Computed values

Calculations on VIr3 (space group Pm-3m) with PBEsol yield a density of 19.08 g/cm³, an energy above competing phases of 25 meV/atom and a states at Fermi level of 0.51 per eV per atom.
Calculations on monoclinic barium hafnium tantalum oxide Ba₃HfTa₄O₁₅ (space group Pc, No. 7) with r2SCAN+rVV10 yield a shear modulus of 91 GPa and a Young's modulus of 232 GPa.
In the lab, NbSi2 (P6422) shows a volume of 14.60 Å³/atom (diffraction). Calculations on C40 NbSi₂ (space group P6₄22, No. 181) with r2SCAN yield a volume of 14.6 Å³/atom.
With r2SCAN, we obtain for cubic scandium zirconium nitride Sc₃ZrN₄ (space group Pm3̄m, No. 221) an energy of formation of -2.17 eV/atom.
With r2SCAN, we obtain for monoclinic tin telluride SnTe₃ (space group P2₁/m, No. 11) an energy of formation of -0.08 eV/atom.
Calculations on the (001) surface of Ta5Ge3 (space group I4/mcm) (slab: large) with r2SCAN yield an adsorption energy of OH by r2SCAN of -2.189 eV.
Calculations on Cu in dilute solid solution in orthorhombic hafnium manganese arsenide HfMnAs (space group Pnma, No. 62) with r2SCAN yield a heat of solution of Cu of 0.11 eV, a heat of solution of Cu at saturation of 0.47 eV, a change of volume by one atom of Cu of 2.4 Å³ and an excess of the heat at saturation over that from the element of 0.36 eV.
With r2SCAN, we obtain for Ti4GaN2 (space group P63/mmc) (remark: the magnetic order is undecided) a largest atomic moment of 0.21 μB, a magnetisation of 0.00 T, a size of the spin polarisation at Fermi level of 0.00 % and a lead of parallel spins over the best other order of -2 meV per magnetic atom.
With r2SCAN+rVV10, we obtain for orthorhombic copper cadmium aluminum telluride CuCdAlTe₃ (space group C222₁, No. 20) a volume of 29.4 Å³/atom.
With r2SCAN+rVV10, we obtain for Bi2In3GaS9 (space group P21/m) (no spin) a shear modulus of 21 GPa and a Young's modulus of 52.2 GPa.
Calculations on the aluminum arsenide AlAs with HSE06 with spin-orbit coupling where it matters, at 300 K yield a density-of-states mass of the holes in HSE06 of 0.92 mₑ.
Calculations on the (01-2) surface of La7InTa8O8N16 (space group Cm) with r2SCAN (remark: may be polar) yield a surface energy of 1.36 J/m2.
With r2SCAN, we obtain for the (112̄0) surface of rhombohedral Ca₃TeO₆ (space group R3̄, No. 148) (remark: on (11−20), next to Ca and O) a barrier to splitting gaseous H2 in r2SCAN of 0.019 eV, a barrier to splitting adsorbed H2 in r2SCAN of 0.21 eV, a transition-state energy for splitting H2 in r2SCAN of 0.02 eV and an energy of H2's fragments side by side in r2SCAN of -0.40 eV.
Calculations on trigonal titanium vanadium oxide Ti₂V₄O₉ (space group P3̄c1, No. 165) with r2SCAN yield a density of 4.84 g/cm³, an energy above competing phases of -13 meV/atom and a cohesive energy of 6.47 eV/atom.
Calculations on Hf in dilute solid solution in cubic Co-Ir compound Co₃Ir (space group Pm3̄m, No. 221) with r2SCAN yield a heat of solution of Hf of -1.23 eV, a heat of solution of Hf at saturation of 2.16 eV and a change of volume by one atom of Hf of 8.1 Å³.
Calculations on the (100) surface of bilayer ruthenate Ca₃Ru₂O₇ (sites: 1) with RPA, on RPBE's structures yield an adsorption energy of H in the RPA of -0.41 eV.
With r2SCAN+DMFT at 600 K, paramagnetic, we obtain for monoclinic calcium vanadium oxide Ca₂V₃O₈ (space group C2/m, No. 12) (double counting: following, kelvin: 600) a paramagnet's largest lasting local moment along one axis by DMFT of 0.99 μB.
Calculations on the neutral V(Zn) defect in tetragonal Zn₂SiSe₄ (space group I4̄2m, No. 121) with r2SCAN yield a change of the net moment by a vacancy of 2 μB.
With HSE06, we obtain for rhombohedral HgGa₄As₄Se (space group R3m, No. 160) a computed least direct gap of 0.99 eV.
Calculations on triclinic Ba₇Sr₈YO₂(O₂)₁₅ (space group P1, No. 1) with r2SCAN yield a density of 5.02 g/cm³, an energy above competing phases of 52 meV/atom and a cohesive energy of 4.69 eV/atom.
With HSE06, we obtain for MgGeAs2 (space group I-42d) a complexity factor of the holes in HSE06 of 0.9, a hole mass in HSE06, in the lightest direction of 0.21 mₑ, a hole mass in HSE06, in the heaviest direction of 0.48 mₑ, a least vertical distance from the holes' band to the next, near its edge, in HSE06 of 0.13 eV, an assured complexity factor of the holes in HSE06 of 0.9 and an assured density-of-states mass of the holes in HSE06 of 0.31 mₑ.
Calculations on rhombohedral magnesium indium selenide MgIn₂Se₄ (space group R3̄m, No. 166) with HSE06 yield a computed least direct gap of 1.22 eV and a computed band gap with spin-orbit coupling of 1.08 eV.
Calculations on melilite-type Ca₂BeSi₂O₇ with DD-r2SCANH yield an excess of the least direct gap over the band gap by DD-r2SCANH of 0.28 eV.
With r2SCAN+U, we obtain for the (010) surface of orthorhombic scandium molybdenum oxide ScMoO₄ (space group Pbcn, No. 60) an adsorption energy of H on an anion of -0.56 eV.
Calculations on the Zn(In) defect in cubic indium aluminum phosphide In₃AlP₄ (space group P4̄3m, No. 215) with a hydrogen-like model (on r2SCAN's band mass) (remark: a hydrogen-like estimate) yield a defect's deepest level, from the nearer band edge of 0.08 eV and a defect's acceptor level, above the valence-band top of 0.08 eV.
Calculations on PaAs (space group Fm-3m) with r2SCAN yield a bulk modulus of 123 GPa.
Calculations on orthorhombic magnesium zinc oxide MgZnO₂ (space group Pnma, No. 62) with r2SCAN yield a volume of 10.3 Å³/atom.
Calculations on tetragonal KAg₂PS₄ (space group I4̄2m, No. 121) with r2SCAN yield a bulk modulus of 42 GPa.
With r2SCAN, we obtain for a neutral Sr vacancy in SrAcRh (space group Pnma) a change of the net moment by a vacancy of 0.00 μB.
With r2SCAN, we obtain for monoclinic Cd₃TeO₆ (space group P2₁/c, No. 14) an electronic permittivity by r2SCAN of 4.49.
Calculations on the (100) surface of Fe5Al6 (space group Immm) with r2SCAN yield a surface energy of 1.69 J/m2.
Calculations on the (101) surface of orthorhombic gadolinium ruthenium oxide Gd₃RuO₇ (space group Cmc2₁, No. 36) with r2SCAN (remark: may be polar) yield a surface energy of 1.19 J/m2.